{"compound": "TaTe4 (tantalum telluride)", "space_group": "P4/mcc", "system": "+1.6% uniaxial strain along [001], other dimensions held", "method": "optB88-vdW", "lowest ω_opt(Γ) (< 0 if imaginary) [cm^-1]": 34.38}
{"compound": "SiO2", "space_group": "Cc", "system": "+1.6% biaxial strain in the (010) plane, other dimensions held", "method": "GGA-PBEsol", "lowest ω_opt(Γ) (< 0 if imaginary) [cm^-1]": 17.99, "average ε_∞": 2.188, "long-wavelength refractive index n_∞ averaged over polarisation directions": 1.479, "experiment": "unstrained SiO2 (phase not stated): electronic permittivity = 2.3 (square of refractive index); unstrained SiO2 (tridymite, Cc): refractive index = 1.47 (at 589 nm, average over directions)"}
{"compound": "NiAl4Pb intermetallic", "space_group": "P4/mmm", "method": "LDA", "remark": "without LO-TO splitting", "maximum zone-center phonon frequency (no LO-TO splitting) [cm^-1]": 332}
{"compound": "Y2GeO5", "space_group": "Cmc21", "system": "+1% biaxial strain in the (001) plane", "method": "r²SCAN", "average volume per atom [Å^3/atom]": 13.6, "experiment": "unstrained Y2GeO5 (C2/c): volume = 14.09 Å³/atom (300 K, diffraction)"}